DFT results

Crystal & Symmetry & System & Method & Remark & Result & experimental value \\
\hline
Ge$_2$Sc$_2$Te$_5$ & P$\bar{3}$m1, trigonal & antimony-on-tellurium substitution (next to 3 Sc), sublattice concentration 1/20 & rev-vdW-DF2 & - & computed largest E$_g$ near the Fermi energy 0.467 eV; computed HOMO-LUMO gap 0.000 eV & - \\
AuAg2 & P-3m1 & (10-11) surface, 12.0 Å film & PBE & - & average nearest-neighbor distance 2.897 Å; film thickness measured between the outermost atomic centers 9.628 Å; smallest interatomic separation 2.873 Å & - \\
low cristobalite (silica) & - & (001) surface plane, 8.9 Å thick layer & HSE06@PBE & - & computed smallest valence-to-conduction band gap at the same k-point 5.438 eV & bulk SiO2 (P42/mnm): optical gap = 8.75 eV (single crystal, 290 K, optical absorption threshold) \\
AlN$_4$Sc$_3$ & Pm$\bar{3}$m, cubic & neutral nitrogen monovacancy (next to 6 Sc), relative to the pure elements, supercell of 32 atoms & PBE & doubtful: it includes the strain energy of another functional's geometry & defect formation energy 3.75 eV & - \\
BSc$_3$Tl & Pm$\bar{3}$m, cubic & - & r2SCAN & - & computed VBM–CBM gap 0.00 eV & - \\
AsIn$_3$Sb$_2$(010) surface & Imm2, orthorhombic & 13.8 Å thick layer & PBE+D3 & - & electron affinity 4.25 eV & - \\
AlBr$_2$Cl$_4$Sc & P$\bar{1}$, triclinic & - & PET-OMat-S (machine-learned potential) & - & E$_f$ -1.75 eV atom⁻¹ & - \\
palladium ditelluride(11$\bar{2}$0) surface & P$\bar{3}$m1, trigonal & 8.1 Å thick layer & PBEsol & - & workfunction 4.74 eV & - \\
Al$_4$C$_5$Hf$_2$ & R$\bar{3}$m, rhombohedral & nitrogen-on-carbon substitution (next to 6 Hf), dopant: N, 6.67% & PBEsol & - & lattice constant a 3.302 Å; cell length c 40.65 Å; ⟨d⟩ from the doped site to its 6 NNs 2.322 Å; relative change in volume per atom -0.528 % & - \\
luzonite-type As$_4$GaIn$_3$ & P$\bar{4}$3m, cubic & - & PBE+D3 & - & volume 27.4 Å³ per atom & - \\
CGeO$_4$ & P1, triclinic & - & PBEsol & - & E$_f$ -1.33 eV atom⁻¹ & - \\
ClO$_2$PbSb(100) surface & Cmcm, orthorhombic & 8.5 Å thick layer & PBE & - & E$_{surf}$ 0.51 J/m^2 & - \\